{"compound": "Mg₄In₅Ga(100) surface", "space_group": "P1̄", "system": "d_slab = 10.2 Å", "method": "MS-PBEl", "DOS near EF (about ±0.2 eV) [states/eV per atom]": 0.459}
{"compound": "ScAuZnIn(110) surface", "space_group": "F4̄3m", "system": "d_slab = 11.7 Å", "method": "HISS+SOC", "DOS near EF (about ±0.2 eV) [states/eV per atom]": 0.300}
{"compound": "Zr3CoAl3Sn2", "space_group": "P-62m", "method": "HSEsol", "DOS near EF (about ±0.2 eV) [states/eV per atom]": 0.272, "spin polarization near the Fermi level [%]": -11.14, "maximum local spin moment [Bohr magnetons]": 1.425}
{"compound": "Zr₂NbAu(110) surface", "space_group": "P4/mmm", "system": "d_slab = 9.7 Å", "method": "r²SCAN+SOC", "DOS near EF (about ±0.2 eV) [states/eV per atom]": 1.132}
{"compound": "AuBi", "space_group": "Fddd", "method": "r2SCAN", "remark": "doubtful", "DOS near EF (about ±0.2 eV) [states/eV per atom]": 0.413}
{"compound": "IrCoGa₂", "space_group": "P4/mmm", "method": "PBEsol", "DOS near EF (about ±0.2 eV) [states/eV per atom]": 0.412, "average electron speed at the Fermi level [10⁵ m/s]": 3.700, "spin polarization near the Fermi level [%]": 7.82, "polycrystalline shear modulus in the Voigt-Reuss-Hill approximation [GPa]": 84.22, "aggregate Young's modulus Y (VRH) [GPa]": 223.7, "second-order elastic constant C11 [GPa]": 304.6}
{"compound": "PtTa2S4Se2", "space_group": "C2/m", "system": "sheet, 1 layer", "method": "v2-sregTM", "DOS near EF (about ±0.2 eV) [states/eV per atom]": 0.164}
{"compound": "NiTi(010) surface", "space_group": "Pnma", "system": "d_slab = 8.1 Å", "method": "LDA", "DOS near EF (about ±0.2 eV) [states/eV per atom]": 1.213}
{"compound": "WRu₆Al₅(010) surface", "space_group": "Cmmm", "system": "d_slab = 6.3 Å", "method": "MGGAC", "DOS near EF (about ±0.2 eV) [states/eV per atom]": 0.554}
{"compound": "Hf₂TaAu(110) surface", "space_group": "P4/mmm", "system": "d_slab = 7.1 Å", "method": "PBEsol", "DOS near EF (about ±0.2 eV) [states/eV per atom]": 1.402}
{"compound": "AuAgIn(110) surface", "space_group": "I4mm", "system": "d_slab = 6.7 Å", "method": "r2SCAN", "remark": "doubtful", "DOS near EF (about ±0.2 eV) [states/eV per atom]": 0.353}
{"compound": "Ta₃Mo(101) surface", "space_group": "P4/nmm", "system": "d_slab = 9.4 Å", "method": "LDA", "DOS near EF (about ±0.2 eV) [states/eV per atom]": 0.950}
{"compound": "LaPt₂B₂C(100) surface", "space_group": "I4/mmm", "system": "d_slab = 7.7 Å", "method": "MVS", "DOS near EF (about ±0.2 eV) [states/eV per atom]": 0.429}
{"compound": "SrAg₂GaS₄", "system": "(100) surface slab, approximately 10 Å thick, indexed in the ordered unit cell, with Te on the outermost S sites", "method": "r2SCAN", "DOS near EF (about ±0.2 eV) [states/eV per atom]": 0.548}
{"compound": "PdSeS", "space_group": "P3m1", "system": "nanosheet, 3 ML", "method": "r²SCAN-L", "DOS near EF (about ±0.2 eV) [states/eV per atom]": 0.344}
{"compound": "HfTaNb(100) surface", "space_group": "I4mm", "system": "d_slab = 5.0 Å", "method": "r2SCAN", "remark": "doubtful", "DOS near EF (about ±0.2 eV) [states/eV per atom]": 0.974}
{"compound": "LiO₃(010) surface", "space_group": "Imm2", "system": "d_slab = 7.5 Å", "method": "TASK", "DOS near EF (about ±0.2 eV) [states/eV per atom]": 0.202}
{"compound": "Pr₂Pt₂In(100) surface", "space_group": "P4/mbm", "system": "d_slab = 3.9 Å", "method": "PBEsol", "DOS near EF (about ±0.2 eV) [states/eV per atom]": 3.059, "spin polarization near the Fermi level [%]": 83.90, "maximum local spin moment [Bohr magnetons]": 2.215}
{"compound": "TbB2", "space_group": "P6/mmm", "method": "MGGAC", "DOS near EF (about ±0.2 eV) [states/eV per atom]": 0.443, "average electron speed at the Fermi level [10⁵ m/s]": 3.945, "spin polarization near the Fermi level [%]": -47.32, "maximum local spin moment [Bohr magnetons]": 6.106, "experiment": "ordered moment 8.3 μB (for Tb, 5 K, neutron powder diffraction)"}
{"compound": "Mg₃La₂Co₂(100) surface", "space_group": "C2/m", "system": "d_slab = 9.9 Å", "method": "r2SCAN", "DOS near EF (about ±0.2 eV) [states/eV per atom]": 0.779, "spin polarization near the Fermi level [%]": -4.65, "maximum local spin moment [Bohr magnetons]": 1.360}
{"compound": "Cu4As", "space_group": "I4/m", "system": "(110) surface, 4.1 Å film", "method": "LDA", "DOS near EF (about ±0.2 eV) [states/eV per atom]": 0.565}
{"compound": "Ba4Sr4Ca5", "space_group": "I4/m", "system": "(100) surface, 14.8 Å film", "method": "r²SCAN+D3(BJ)", "DOS near EF (about ±0.2 eV) [states/eV per atom]": 1.360}
{"compound": "MnPt2Al", "space_group": "P4/mmm", "system": "(110) surface, 8.0 Å film", "method": "PBEsol", "remark": "not the ground state; doubtful", "DOS near EF (about ±0.2 eV) [states/eV per atom]": 0.502}
{"compound": "FeRhCu2", "space_group": "I-4m2", "system": "(100) surface, 3.7 Å film", "method": "HSEsol", "DOS near EF (about ±0.2 eV) [states/eV per atom]": 0.293, "maximum local spin moment [Bohr magnetons]": 3.597}
{"compound": "Mg₂YAg", "system": "(110) surface slab, roughly 7 Å in thickness, outermost Mg sites occupied by Hg", "method": "HSE06", "DOS near EF (about ±0.2 eV) [states/eV per atom]": 0.527}
{"compound": "inverse trirutile WV₂O₆(001) surface", "system": "d_slab = 17.2 Å", "method": "BEEF-vdW", "DOS near EF (about ±0.2 eV) [states/eV per atom]": 0.553, "maximum local spin moment [Bohr magnetons]": 1.596}
{"compound": "La₂Au₂Ga(100) surface", "space_group": "P4/mbm", "system": "d_slab = 11.8 Å", "method": "r2SCAN", "DOS near EF (about ±0.2 eV) [states/eV per atom]": 0.800}
{"compound": "SrPdAl₃", "system": "(100) surface slab, roughly 13 Å in thickness, outermost Al sites occupied by Sn", "method": "PBEsol", "DOS near EF (about ±0.2 eV) [states/eV per atom]": 0.510}
{"compound": "TiPd₂Zn₃(110) surface", "space_group": "P4mm", "system": "d_slab = 6.7 Å", "method": "r2SCAN", "DOS near EF (about ±0.2 eV) [states/eV per atom]": 0.551, "maximum local spin moment [Bohr magnetons]": 0.834}
{"compound": "LaNiGeN", "space_group": "P4/nmm", "method": "HSE06", "DOS near EF (about ±0.2 eV) [states/eV per atom]": 0.367}
{"compound": "Y₂PdAs₂(101̄0) surface", "space_group": "P6₃mc", "system": "d_slab = 14.7 Å", "method": "HSE06", "DOS near EF (about ±0.2 eV) [states/eV per atom]": 0.151}
{"compound": "HfV₃C₄(112̄0) surface", "space_group": "R3̄m", "system": "d_slab = 6.0 Å", "method": "r2SCAN", "DOS near EF (about ±0.2 eV) [states/eV per atom]": 0.502}